Computed values

SnGeSb2Te5 (Cm); PET-OMat-S (machine-learned potential); atomic volume 33.7 Å^3/atom
RbTaO3 (Amm2); SevenNet-l3i5 (machine-learned potential); heat of formation -2.57 eV/atom
W3MoS8 (Pmm2), +0.8% biaxial strain in the (010) plane; HSE06@PBE; calculated VBM–CBM gap 1.30 eV [observed: Mo0.25W0.75S2 (alloy, P63/mmc): band gap 2.27 eV (1 layer, 300 K, scanning tunnelling spectroscopy)]
In3Ga2P4As (R3m), 2 GPa; MACE-MPA-0 (machine-learned potential); atomic volume 24.3 Å^3/atom
CGeSi14 (P-42m); PET-OMAD-S (machine-learned potential); heat of formation 0.06 eV/atom
NbS2, two-dimensional crystal; PBE; work function 6.07 eV
BaPbO3 (Imma), ε_[100] = -1%, uniaxial; GLLB-SC; calculated VBM–CBM gap 0.43 eV
H2CdSnO4 (Pm); MACE-MPA-0 (machine-learned potential); softest optical mode frequency at q = 0 (negative if unstable) 99.50 cm-1
In4PAs3 (Cmmm); GFN1-xTB (tight binding); isotropic shear modulus μ (Hill approximation) 33.30 GPa; Hill Young's modulus EH 89.52 GPa
AuCu5Sn6 (P-3m1), 2 GPa; r2SCAN; atomic volume 18.9 Å^3/atom
InGaAl2O6 (R3), ε_[11-20] = +3%, uniaxial; r2SCAN (remark: doubtful); hole effective mass (harmonic mean over directions) 1.685 m0
CaMgPI (R3m); RPBE; calculated VBM–CBM gap 1.91 eV
RbCaI3 (Pnma); PET-OMAD-S+D3(BJ) (machine-learned potential); heat of formation -1.93 eV/atom
Li2TaNbO6 (Pmm2); PBE; atomic volume 12.7 Å^3/atom
TaNiAl2 (I4/mmm); PBEsol; mean density of states in a window of roughly ±0.2 eV centred on EF 0.821 states/eV per atom; mean carrier speed at the Fermi energy 2.673 10⁵ m/s
21R-SiC, +1.6% biaxial (0001) strain at constant perpendicular cell length; GFN1-xTB (tight binding); hole effective mass (harmonic mean over directions) 0.745 m0 [observed: unstrained SiC (phase not stated): hole mass 1 m_e]